{"compound": "Li4GeO4", "space_group": "P-1", "method": "LDA", "calculated E_g (direct) [eV]": 4.184}
{"compound": "W2Co2CuAl3", "space_group": "Pmmm", "system": "-0.75% biaxial strain in the (100) plane", "method": "vdW-DF-cx", "calculated bandgap [eV]": 0.00}
{"compound": "FeO3Sb", "space_group": "P4mm", "method": "vdW-DF-cx", "remark": "doubtful", "direction-averaged hole mass m_h (harmonic mean) [m_e]": 0.951}
{"compound": "Al2In2N3P", "space_group": "Pmm2", "system": "(001)-plane biaxial strain: +1.5%", "method": "LDA", "average DOS within approximately ±0.2 eV of the Fermi level [states/eV per atom]": 0.069}
{"compound": "BiPb2TaO6", "space_group": "Amm2", "method": "revPBE", "calculated E_g (direct) [eV]": 2.129}
{"compound": "Ga2MoO6", "space_group": "P42/mnm", "method": "GGA-PBE", "bulk elastic modulus [GPa]": 187}
{"compound": "ordered Ge0.4Si0.6", "space_group": "C2/m", "system": "+2% biaxial strain in (001), no Poisson relaxation", "method": "r²SCAN", "mean nearest-neighbour distance [Å]": 2.398, "shortest Si–X distance (X in the first shell) [Å]": 2.373, "first-shell Si bond distance (max.) [Å]": 2.447}
{"compound": "NbSi4VZr2", "space_group": "Pmm2", "method": "GGA-PBEsol", "crystal density [g/cm3]": 5.715, "mean nearest-neighbour distance [Å]": 2.631, "cell length a [Å]": 3.611, "lattice constant b [Å]": 7.643, "unit-cell edge length c [Å]": 4.618, "mean distance d_avg of the 12 nearest atoms from the V site [Å]": 2.836}
{"compound": "In", "space_group": "Fm-3m", "method": "GGA-PBE", "volume [Å3/atom]": 27.5, "experiment": "In (I4/mmm): volume 25.49 Å³/atom (diffraction)"}
{"compound": "CSi", "space_group": "P3m1", "method": "GFN1-xTB (tight binding)", "remark": "doubtful: it relaxed to a cell whose proportions differ from the given one's by over 8%", "volume [Å3/atom]": 11.9, "experiment": "CSi (24-layer polytype, R3m): volume 10.37 Å³/atom (diffraction)"}
{"compound": "cubic perovskite AlO3Y", "method": "PW91", "direction-averaged hole mass m_h (harmonic mean) [m_e]": 0.744}
{"compound": "HfSi4Ta", "space_group": "F222", "method": "LDA", "volume [Å3/atom]": 14.7}